First-principles data

Compound  Space group  System  Method  Remark  Result  experimental value
Sn9Si3O16  C222  +3% biaxial strain in the (001) plane  HSEsol  -  calculated minimum direct energy gap 2.455 eV  -
HfAlC2  R-3m  +2% (0001) biaxial strain  GGA-PBE  -  calculated bandgap energy 0.0 eV  -
YIrC2  Amm2  -  PET-OMat-S (machine-learned potential)  -  B0 170 GPa  -
ordered Sc0.25Ga0.5Al0.25N  P-42m  +1% (001) biaxial strain  GGA-PBEsol  -  directional harmonic mean hole mass ⟨1/mh*⟩⁻¹ 1.671 m_e; ΔE vs. the undeformed cell 1.398 meV per atom; mean in-plane stress σ∥ (positive = tensile) 1.942 GPa  -
AuTlS2  P3m1  -  r²SCAN  doubtful: it includes the strain energy of another functional's geometry  formation energy from the elements -0.1 eV per atom  -
ZrAl5C6  C2/m  [010], [001] shear strain component = +3%  LDA  -  D(E) averaged from about 0.4 eV below to about 0.4 eV above EF 0.521 states/eV per atom  -
ordered PbSn0.5Ge0.5F4  P4mm  -  rVV10  -  formation energy from the elements -2.4 eV per atom  -
MnCl2  P-3m1  -  rSCAN  not the ground state  largest on-site spin moment 4.480 μ_B  -
R-Nb2O5  -  +2% (001) biaxial strain  HSE06@PBE  doubtful: the result may owe much to the strain of another method's geometry  calculated minimum direct energy gap 4.789 eV  unstrained Nb2O5 (orthorhombic, Pbam): band gap 3.5 eV
MgSiTe3  -  sheet  r2SCAN+SOC  -  D(E) averaged from about 0.2 eV below to about 0.2 eV above EF 0.376 states/eV per atom  -
AuAg2Sn  Pmm2  -  PET-OMAD-S (machine-learned potential)  -  average volume per atom 19 Å^3/atom  -
PtCu2Al  P2/m  -  GGA-PBEsol  -  average volume per atom 13 Å^3/atom  -
ZnCuRh4O8  F-43m  -1.2% (111) biaxial strain  GGA-PBE  doubtful  mean in-plane stress σ∥ (positive = tensile) -2.660 GPa  -
Cu3PS3  R3c  -  GGA-PBEsol  -  directional harmonic mean hole mass ⟨1/mh*⟩⁻¹ 0.553 m_e  -
CuAu-ordered GaAlN2  P-4m2  -1.5% biaxial strain in the (110) plane  HSE06@PBE  -  calculated bandgap energy 4.0 eV  -
CrMoC  P3m1  -  SevenNet-l3i5 (machine-learned potential)  -  formation energy from the elements -0.1 eV per atom  -
rutile NiF2  P4_2/mnm  +2% (001) biaxial strain  CHGNet 0.3.0 (machine-learned potential)  -  wavenumber of the lowest-lying optical phonon at the Brillouin zone centre (negative if imaginary) 61.12 cm-1  -
Sn2GeSiO8  P2/m  -  r2SCAN+D3(BJ)  without LO-TO splitting  highest phonon wavenumber at q = 0 (without LO–TO splitting) 875 cm-1  -
Mg3CdZn2O6  P3m1  ε_biax = +2% in the (0001) plane, all other strains zero  GGA-PBE  -  ΔE vs. the undeformed cell 7.504 meV per atom; mean in-plane stress σ∥ (positive = tensile) 4.694 GPa  -
AuGaTe2  P3m1  +2% (0001) biaxial strain  r2SCAN+D4  -  D(E) averaged from about 0.2 eV below to about 0.2 eV above EF 0.285 states/eV per atom  -
BaHg  Pm-3m  +2% biaxial strain in the (001) plane, other dimensions held  GGA-PBE  without LO-TO splitting  highest phonon wavenumber at q = 0 (without LO–TO splitting) 61 cm-1  -
CoPt3Si8  Cmmm  -  GGA-PBE  -  average volume per atom 15 Å^3/atom  -
MgSnO3  R32  -  r2SCAN+rVV10  doubtful  directional harmonic mean hole mass ⟨1/mh*⟩⁻¹ 2.204 m_e  -
ordered In0.5Al0.5Sb  P-4m2  -  HSE06+D3(BJ)  -  calculated bandgap energy 1.5 eV  -
Cu7Zn  P2/m  under uniaxial strain of -3% in the [100] direction, other dimensions fixed  GGA-PBEsol  -  average distance from each atom to its closest neighbor 2.477 Å; shortest bond length from Zn to its first coordination sphere 2.480 Å; distance from zinc to the furthest atom in its first coordination sphere 2.547 Å  -
rock-salt MgO  -  +3% (111) biaxial strain  r²SCAN  -  static dielectric constant ε0 12  unstrained MgO (Fm-3m): static permittivity 9.8 (at 10 GHz)
Ba2BiTaO6  Fm-3m  -  HSE06@PBE  -  calculated minimum direct energy gap 3.746 eV  Ba2BiTaO6 (R-3): band gap 3.2 eV (film, 40 nm, optical absorption)
InGaAlP3  P3m1  -  GGA-PBEsol  -  calculated density 3.843 g/cm3; average distance from each atom to its closest neighbor 2.386 Å; a 3.952 Å; lattice parameter c 9.723 Å; P-site bond length averaged over the 4 nearest neighbours 2.426 Å  -
hcp Cu  -  +2.4% (11-20) biaxial strain  GGA-PBEsol  -  strain component in the direction normal to (11-20) -2.172 %  -
Sn4TeS3Se4  P3m1  -  GGA-PBEsol  -  calculated density 5.482 g/cm3; average distance from each atom to its closest neighbor 2.660 Å; a 7.571 Å; lattice parameter c 6.190 Å; Sn-site bond length averaged over the 6 nearest neighbours 2.690 Å  -
PbSi9  C2  -  MACE-MPA-0 (machine-learned potential)  -  average volume per atom 17 Å^3/atom  -
orthorhombic InS  -  -0.75% (001) biaxial strain  GGA-PBEsol  -  ΔE vs. the undeformed cell 0.778 meV per atom; mean in-plane stress σ∥ (positive = tensile) -0.735 GPa  -